DFT-PBEsol run on Nowotny–Juza lithium zinc phosphide, [110] axis strained uniaxially by +0.75% (remark: without LO-TO splitting) finished: top zone-centre optical mode = 379 cm⁻¹ [experiment: unstrained LiZnP (F-43m): highest zone-centre phonon 363 cm⁻¹ (Raman scattering)]
DFT-PBE run on LiInOTe (space group Pmm2) (remark: without LO-TO splitting) finished: top zone-centre optical mode = 398 cm⁻¹
DFT-PBEsol run on rock salt hafnium monocarbide (space group Fm-3m), [001] axis strained uniaxially by -2% (remark: without LO-TO splitting) finished: top zone-centre optical mode = 526 cm⁻¹
EAM (force field) run on L10 NiFe, +3% (100) biaxial strain, out-of-plane dimension fixed (remark: without LO-TO splitting) finished: top zone-centre optical mode = 252 cm⁻¹